GFN1-xTB (tight binding) gives GeSi5N8 (I-4) (+4.5% biaxial strain in the (100) plane) a volume of 11 Å³/atom.
MACE-MPA-0 (machine-learned potential) gives Nb2AlLaO8 (Cm) (remark: doubtful: it relaxed to a cell whose proportions differ from the given one's by over 8%) a bulk modulus of 127 GPa.
PBE gives Ga2Zn3Pt3 (Pmm2) a volume of 15 Å³/atom.
PET-MAD-S 1.6 (machine-learned potential) predicts that TaWMoAs3 (Amm2) has a volume of 17 Å³/atom.
r2SCAN predicts that a 2D form of PtPI (remark: doubtful) has an ionization energy of 4.6 eV.
PBE gives CdS (R3m) (started as R3m (form 2)) an energy relative to the R3m (form 1) structure of 0.21 meV/atom.
LDA gives NiAs-type MoN (P63/mmc) (-2.25% biaxial strain in the (11-20) plane, other dimensions held) a density of states within about 0.2 eV of the Fermi level of 0.439 states/eV per atom and a mean Fermi velocity of 7.226 10⁵ m/s.
PBEsol gives PtIrGe2 (Pmn2_1) (at 6 GPa) a calculated band gap of 0.0 eV.
LDA predicts that SnCu6Ge (Pmm2) has a density of states within about 0.2 eV of the Fermi level of 0.267 states/eV per atom.
RPBE predicts that W4Se5Te3 (P3m1) (-1% uniaxial strain along [1-100]) has a calculated band gap of 0.6 eV.
As measured, unstrained SiO2 (P42/mnm) has an optical gap of 8.75 eV (single crystal, 290 K, optical absorption threshold). PBE+D3(BJ) gives orthorhombic tridymite (SiO2) (C222_1) (+1% uniaxial strain along [100]) a calculated smallest direct gap of 5.488 eV.
Experimentally, unstrained TiBaO3 (Pm-3m) has a band gap of 3.41 eV (thermal gap from high-temperature equilibrium conductivity (above 600 C), conductivity minimum vs PO2). HSE06 gives cubic TiBaO3 (Pm-3m) (-3% biaxial strain in the (111) plane) a calculated band gap of 3.0 eV.